Computed values

Formula; Symmetry; System; Theory; Remark; Result; experiment
alpha-calcium fluoride; -; -; PBE+D3(BJ); -; reciprocal of the direction-averaged inverse hole effective mass 1.972 m₀; -
In4AsN3; P-43m, cubic; -; PET-OMAD-S (machine-learned potential); -; "Hill-averaged shear modulus G_H 34.07 GPa; E_VRH 91.85 GPa; highest Γ-point phonon frequency of the simulation cell 469.7 cm^-1; alloy formation enthalpy from the F-43m parent compounds InAs and InN 166.3 meV per atom; VRH Poisson's ratio 0.348; Vickers hardness H_V from an empirical formula 5.144 GPa"; -
AuAg2Sn; P-6m2; -; PBEsol; -; incompressibility 100 GPa; -
Nowotny–Juza lithium zinc arsenide; -; -; PBEsol; -; "lowest zone-centre optic mode frequency (negative when imaginary) 183.2 cm^-1; orientation-averaged phonon thermal conductivity at 300 K 6.481 W m-1 K-1; directionally averaged lattice thermal conductivity at 300 K without isotope scattering 6.631 W m-1 K-1"; -
B2 AuZn; -; biaxially strained by +1.6% in the (001) plane; revTPSS; -; "basal-plane resistivity scaling figure of merit (ρ_0λ) 8.129 10⁻¹⁶ Ω m²; ρ_0λ along c 8.091 10⁻¹⁶ Ω m²"; -
L12 Ni3Ge; -; -; r2SCAN; -; atomic volume 11.0 Å3/atom; -
TaTiW2; P4/mmm, tetragonal; -; PBEsol; -; electron-phonon resistivity at 300 K 12.2 uOhm cm; -
MoRuN; P4/nmm, tetragonal; at the lattice parameters of TaRuN; r2SCAN; -; "electronic DOS in a window of about ±0.2 eV centered on the Fermi energy 0.840 states/eV per atom; Drude plasma energy ħω_p averaged over directions 5.168 eV; bare in-plane plasma frequency ω_p,ab 5.993 eV; bare c-axis plasma frequency ω_p,c 2.882 eV; ρ_0λ averaged over transport directions 7.621 10⁻¹⁶ Ω m²; basal-plane resistivity scaling figure of merit (ρ_0λ) 5.886 10⁻¹⁶ Ω m²"; -
Mg2Cd; Fm-3m, cubic; -; r2SCAN; -; atomic volume 25.1 Å3/atom; -
CsRb2Cl3; P-3m1, trigonal; -; PET-OMAD-S (machine-learned potential); -; "polycrystalline transverse sound velocity 1.680 km s⁻¹; Debye temperature from elastic constants 177.4 K"; -
WVN2; P-6m2, hexagonal; -; PET-OMAD-S (machine-learned potential); -; enthalpy of formation -0.94 eV per atom; -
GaBP2; P-4m2; -; AM05; doubtful: the gap is so narrow that the bands may be inverted; m_e* 0.25 m₀; -
rocksalt scandium monosulfide; -; pressurized to 2.5 GPa; PET-OMAD-S (machine-learned potential); -; atomic volume 16.6 Å3/atom; ScS (Fm-3m) at ambient pressure: volume 17.23 Å³/atom (diffraction)
zincblende magnesium selenide; -; -; PBEsol; without LO-TO splitting; highest optical phonon frequency at Γ 271 cm^-1; -
Ru2GeTi; P4/mmm, tetragonal; -; PBEsol; -; incompressibility 237 GPa; -
MgO; Fm-3m; -; PBE+D4; -; theoretical min. direct gap 4.677 eV; band gap 7.8 eV (direct)
SrMg2Bi2; P-3m1; -; BLYP; -; atomic volume 34.1 Å3/atom; -
TiNi2Ga; Fm-3m, cubic; at the lattice parameters of TiNi2Sn; revTPSS; -; magnetic moment 0.00 μB per atom; -
sodium hydrogen fluoride; R-3m, rhombohedral; pressurized to 2 GPa; PBEsol; -; relative volume change -5.405 %; -
calcium acetylide-I; I4/mmm, tetragonal; pressurized to 15 GPa; HSE06@PBE; -; theoretical min. direct gap 3.249 eV; -
NbTi3N4; Cmmm; on the lattice of HfTi3N4; PBE; -; electronic DOS in a window of about ±0.2 eV centered on the Fermi energy 0.439 states/eV per atom; -
Zr2CB; P-3m1, trigonal; at the lattice parameters of Zr2CN; r2SCAN; -; theoretical band-gap energy 0.00 eV; -
nickeline (nickel arsenide); -; -; r2SCAN+rVV10; doubtful; mean Fermi velocity ⟨v_F⟩ 6.043 10⁵ m/s; -
Ga2AlNAs2; I-4m2, tetragonal; -; PBE; -; enthalpy of formation -0.17 eV per atom; -
NaCl-type barium selenide; -; -3% strain applied along the [111] axis; LDA+SOC; -; theoretical min. direct gap 1.682 eV; unstrained BaSe (NaCl type, Fm-3m): smallest direct gap 3.66 eV (single crystal, 2 K, direct gap at X point)
cubic diamond (carbon); -; biaxially strained by +1% in the (001) plane; Tersoff (force field); -; "E_strained − E_unstrained 4.102 meV per atom; average in-plane normal stress (+ tensile, − compressive) 11.38 GPa"; -
CdCO3; R-3c; on the lattice of ZnCO3; PBEsol; -; "mean nearest-neighbor separation 1.437 Å; average nearest-neighbor distance at the 6-coordinate Cd site 2.118 Å"; -
D022 titanium trialuminide; -; biaxially strained by +1.5% in the (001) plane; PBE; without LO-TO splitting; highest optical phonon frequency at Γ 322 cm^-1; -
Y2C electride; R-3m; -; r2SCAN; -; ρ_0λ along c 53.37 10⁻¹⁶ Ω m²; -
stishovite (silicon dioxide); -; pressurized to 2.5 GPa; GW (G0W0@PBE); -; theoretical min. direct gap 8.092 eV; SiO2 (P42/mnm) at ambient pressure: optical gap 8.75 eV (single crystal, 290 K, optical absorption threshold)
Zr2Ni; I4/mcm; at 6 GPa; PBE; -; atomic volume 17.6 Å3/atom; Zr2Ni (I4/mcm) at ambient pressure: volume 18.47 Å³/atom (diffraction)
magnesium germanium nitride; P3m1, trigonal; (0001) biaxial strain, ε_∥ = +1.5%, ε_⊥ = 0; PBEsol; -; "mean nearest-neighbor separation 1.890 Å; shortest Mg–X distance (X in the first shell) 2.007 Å; maximum distance from Mg to its first-shell neighbors 2.169 Å"; -